Computed values

AlScO3 (space group R-3), temperature: 300 by r2SCAN => largest principal value of the r2SCAN BTE lattice thermal conductivity tensor at 300 K 15.26 W/(m K), isotopically pure average lattice thermal conductivity at 300 K (r2SCAN, BTE) 15.06 W/(m K), four-phonon scattering rate of heat-carrying phonons normalized to their total rate at 300 K (Boltzmann equation, r2SCAN functional) 3.0 %, phonon MFP at 50% of cumulative κ_L at 300 K from the Boltzmann transport equation with r2SCAN 45.1 nm, lattice thermal conductivity κ_a at 300 K from r2SCAN BTE calculations 14.95 W/(m K), lattice thermal cond. κ_latt ∥ b (T = 300 K, r2SCAN, Boltzmann eq.) 14.95 W/(m K)
V2O3 (space group Ibca) by r2SCAN+U => atomic volume 10.4 Å3/atom [expt.: V2O3 (R-3c): volume 9.91 Å³/atom (diffraction)]